Simulation summary

Within optPBE-vdW, TiAl$_{8}$ (I4/mmm, tetragonal) (remark: without LO-TO splitting) is found to have a maximum zone-center phonon frequency (no LO-TO splitting) of 279 cm-1.
Within GGA-PBEsol, α-AgGaO2 (R-3m) is found to have a computed energy band gap of 0.65 eV. Measurements on it find a band gap of 2.38 eV (α, delafossite).
Within PET-OMat-S (machine-learned potential), PbCdSnTe$_{3}$ (Imm2, orthorhombic) is found to have a formation energy of -0.33 eV atom⁻¹.
Sn5Pb4Si3 (P3m1) (-1.5% biaxial strain in the (11-20) plane) was studied in r²SCAN, where its DOS within ~0.4 eV of E$_{F}$ equals 0.185 states/eV per atom, its strain-induced change in total energy equals 4.152 meV/atom and its average in-plane stress (σ$_{xx}$ + σ$_{yy}$)/2 (tensile > 0) equals -1.315 GPa.
Within LDA, Zr$_{4}$GaSnC$_{2}$ (P$\bar{6}$m2, hexagonal) is found to have a DOS within ~0.2 eV of E$_{F}$ of 0.306 states/eV per atom.
Within CAM-B3LYP, Sn$_{3}$PbO$_{8}$ (Pm, monoclinic) ((001)-plane biaxial strain: -1%) is found to have a computed minimum direct band gap of 4.976 eV and a median optical excitation energy of 12.79 eV.
Nb$_{2}$V$_{3}$Fe (R$\bar{3}$m, rhombohedral) (under biaxial strain of +1.6% in the (0001) plane, other dimensions fixed) was studied in SCAN+rVV10 (remark: doubtful: the average over energy may be far from the value at the Fermi level itself, and can even change the other way), where its DOS within ~0.2 eV of E$_{F}$ equals 0.853 states/eV per atom.
Ir3Rh5 (P4/mmm) was studied in RPA@r2SCAN, where its formation energy equals -0.01 eV atom⁻¹.
Within rev-vdW-DF2, MnCdS$_{2}$ (P$\bar{4}$m2, tetragonal) (keeping the MnCoS$_{2}$ lattice) is found to have a reflectance at 589 nm of 29.61 %, a 589 nm refractive index of 3.171, an optical extinction coefficient at a wavelength of 589 nm of 0.789, a 193 nm refractive index of 2.616 and an optical extinction coefficient at a wavelength of 193 nm of 1.845.
Within OFR2, Hf$_{2}$CS MAX phase is found to have a DOS within ~0.2 eV of E$_{F}$ of 0.178 states/eV per atom.
Within MS-PBEl, CaAgAs (I4$_{1}$md, tetragonal) is found to have an average volume per atom of 23.8 A^3/atom. In experiments on CaAgAs (P-62m), the volume is 21.32 Å³/atom (diffraction).
Within N12, Pb$_{5}$HgS$_{6}$ (C2/m, monoclinic) ((001)-plane biaxial strain: +1.6%) is found to have a computed energy band gap of 0.67 eV.